DFT results

According to r²SCAN+rVV10, Nb3SeCl7 in P3m1 has a magnetic moment of 0.0 Bohr magnetons per atom.
At the DFT (PBEsol) level, rhombohedral Gd₄KO₂N₃ in R3̄m shows a f-electron excitation energy to the unoccupied bands in the Hubbard-I approximation of 7.9 eV.
At the r²SCAN+rVV10 level, CsTaOF4 in P4/m shows an elastic shear modulus of 22 GPa and an elastic modulus (E) of 55 GPa.
According to PBE0, triclinic Na₂C₂O₄ in P1̄ has a calculated lowest direct bandgap of 6.28 eV, a mass per unit volume of 2.27 g/cc and a signed distance to the hull of all other phases (positive above) of 26 meV/atom.
When RbLuS2 (R-3m) is measured, the optical gap is 4.0 eV (at room temperature, from photoluminescence excitation spectra, on an Eu-doped single crystal). At the DFT (PBE) level, rhombohedral rubidium lutetium sulfide RbLuS₂ in R3̄m shows a calculated VBM–CBM gap of 2.3 eV.
At the r2SCAN meta-GGA level, tetragonal ordered Cd₀.₅Zn₀.₅F₂ in I4₁/amd shows a magnetic moment of 0.0 Bohr magnetons per atom.
At the r²SCAN+U level, orthorhombic Fe₂OF₄·2H₂O in Cmce shows a magnetic moment of 0.0 Bohr magnetons per atom.
According to DFT (PBE), tetragonal SmZn₄ intermetallic in I4/mmm has a B0 of 74 GPa.